Formula; Space group; Case; Method; Remark; Result; observed
chalcopyrite AgFeSe2; I-42d; -; r2SCAN+D4; -; "lattice constant a 5.902 Å; lattice constant c 10.875 Å"; -
Se4Sn2Sr; Fdd2; lattice parameters and atomic positions from r2SCAN+rVV10; G0W0@r2SCAN; it relaxed far from the starting structure; computed least direct gap 2.26 eV; -
MnPd; Pm-3m; -; rVV10; in its own antiferromagnetic order; net moment 0.00 μB per atom; -
BaI4O12Pd; P1; -; PBE0; -; computed band gap 4.72 eV; band gap = 1.97 eV (UV-vis diffuse reflectance)